Computed values

RhTi$_{3}$ [Fm$\bar{3}$m]
functional: HSEsol
remark: not the ground state
calculated band gap: 0.0 eV

Ca2MgO3 [P-3m1]
functional: r2SCAN
average volume per atom: 12 Å^3/atom

AlRu$_{4}$Ge$_{3}$ [Im$\bar{3}$m]
functional: PET-OMAD-S (machine-learned potential)
bulk modulus B: 215 GPa

In2O3 [C2/m], -3% uniaxial strain along [100]
functional: PET-OMAD-S (machine-learned potential)
remark: without LO-TO splitting
ω$_{max}$(Γ): 665 cm⁻¹
measured: unstrained In2O3 (cubic bixbyite, Ia-3): highest zone-centre phonon 628 cm⁻¹ (powder, 300 K, Raman scattering)

V2O [P-3m1]
functional: vdW-DF2
calculated band gap: 0.0 eV

AuMoZrHf [F$\bar{4}$3m]
functional: optB88-vdW
average volume per atom: 19 Å^3/atom

Tl$_{2}$SCl$_{6}$ [Immm]
functional: PBEsol
speed of sound (shear waves, polycrystal): 1.422 km s⁻¹
θ$_{D}$ from the mean sound velocity: 161.9 K

Gd2AsO2 [I4/mmm]
functional: PBEsol
bulk modulus B: 77 GPa

MgSr$_{5}$Se$_{4}$S$_{2}$ [C2/m]
functional: r2SCAN+D4
remark: doubtful
effective mass of electrons: 0.41 m_0

LaTiN2 [R-3m]
functional: PBEsol
electronic DOS in a window of about ±0.2 eV centered on the Fermi energy: 0.302 states/eV per atom
mean Fermi velocity ⟨v$_{F}$⟩: 6.289 10⁵ m/s
isotropic shear modulus μ (Hill approximation): 117.9 GPa
Young's modulus E in the Hill approximation: 294.0 GPa
elastic stiffness c11: 302.7 GPa
elastic stiffness c12: 85.03 GPa

Zn$_{2}$AgZr [F$\bar{4}$3m]
functional: PBEsol
lowest zone-center optical phonon frequency (negative if imaginary): 134.7 cm⁻¹
electron-phonon mass enhancement parameter λ: 0.480
mean free path of electrons at room temperature: 5.315 nm

RuCa$_{4}$ [Pm$\bar{3}$m]
functional: vdW-DF3-opt2
bulk modulus B: 28 GPa

Pb$_{3}$Ca$_{2}$BaS$_{6}$ [C2/m]
functional: LDA
remark: doubtful: it includes the strain energy of another functional's geometry
E$_{mix}$ (ref. CaPbS$_{2}$ and BaPbS$_{2}$, both R$\bar{3}$m): 13.92 meV/atom

ScSI [R-3m]
functional: optB88-vdW
average volume per atom: 28 Å^3/atom

Cd$_{2}$Cu$_{2}$MgSr [P$\bar{3}$m1]
functional: PET-OMAD-S (machine-learned potential)
elastic stiffness c44: 18.86 GPa
ν$_{VRH}$: 0.321
isotropic aggregate V$_{P}$: 3.360 km s⁻¹
speed of sound (shear waves, polycrystal): 1.724 km s⁻¹
θ$_{D}$ from the mean sound velocity: 207.0 K

ordered TiTa$_{0.5}$Nb$_{1.5}$ [P3m1]
functional: PBEsol
average volume per atom: 17 Å^3/atom

Cu$_{2}$LiAu [P4/mmm]
functional: vdW-DF-cx
electronic DOS in a window of about ±0.2 eV centered on the Fermi energy: 0.292 states/eV per atom
mean Fermi velocity ⟨v$_{F}$⟩: 8.116 10⁵ m/s

PtAu4 [I4/m], +1.5% biaxial strain in the (100) plane
functional: EAM (force field)
lowest zone-center optical phonon frequency (negative if imaginary): 61.06 cm⁻¹

CaP2 [P21/m]
functional: MACE-MPA-0 (machine-learned potential)
remark: without LO-TO splitting
ω$_{max}$(Γ): 320 cm⁻¹

ScGe$_{2}$SbS$_{5}$ [Cm]
functional: optB88-vdW
lowest zone-center optical phonon frequency (negative if imaginary): -79.39 cm⁻¹

Ca4La4IrRu [I4/mmm], +1% biaxial strain in the (001) plane
functional: r2SCAN
strain component in the direction normal to (001): -0.774 %

Sc2O3 [R-3]
functional: PBEsol
isotropic shear modulus μ (Hill approximation): 83.39 GPa
Young's modulus E in the Hill approximation: 211.1 GPa
elastic stiffness c11: 323.6 GPa
elastic stiffness c12: 125.1 GPa
elastic stiffness c13: 75.17 GPa
measured: Sc2O3 (Ia-3): Young's modulus 225 GPa (ceramic); Sc2O3 (cubic, Ia-3): shear modulus 90 GPa (293 K)

ordered Hf$_{0.5}$Zr$_{0.5}$GeAs [P4mm]
functional: WC
calculated band gap: 0.0 eV

GaRhIrTi [I$\bar{4}$m2]
functional: PBEsol
lowest zone-center optical phonon frequency (negative if imaginary): 134.9 cm⁻¹
phonon-limited in-plane resistivity ρ$_{ab}$ at room temperature: 66.82 μΩ-cm
phonon-limited electrical resistivity ρ$_{c}$ at room temperature: 6.662 μΩ-cm
electron-phonon mass enhancement parameter λ: 0.286
mean free path of electrons at room temperature: 12.44 nm

ordered Si$_{1.5}$Ge$_{0.5}$N$_{2}$O [P1]
functional: BLYP
remark: doubtful: it includes the strain energy of another functional's geometry
formation energy per atom: -1.3 eV/atom

ZnLaPO [R$\bar{3}$m]
functional: LDA
m$_{h}$* (harmonic average over directions): 0.409 m_0

AgBaC$_{2}$ [P4/mmm]
functional: LAK
remark: doubtful: it includes the strain energy of another functional's geometry
formation energy per atom: 1.6 eV/atom

Hf$_{2}$PbBaO$_{6}$ [Imm2]
functional: LDA
average volume per atom: 14 Å^3/atom

TlSbF$_{4}$ [C2]
functional: r2SCAN
lowest zone-center optical phonon frequency (negative if imaginary): 43.38 cm⁻¹

IrRhBaSi$_{2}$ [I$\bar{4}$m2]
functional: PET-OMat-S (machine-learned potential)
elastic stiffness c44: 44.92 GPa
ν$_{VRH}$: 0.217
isotropic aggregate V$_{P}$: 4.126 km s⁻¹
speed of sound (shear waves, polycrystal): 2.480 km s⁻¹
θ$_{D}$ from the mean sound velocity: 296.1 K

Ru$_{3}$Co$_{3}$Ta$_{2}$ [Fmmm]
functional: HSE06
bulk modulus B: 290 GPa

ordered Ba$_{0.5}$Sr$_{0.5}$I$_{0.5}$Cl$_{1.5}$ [R3m]
functional: r2SCAN
low-frequency dielectric constant: 7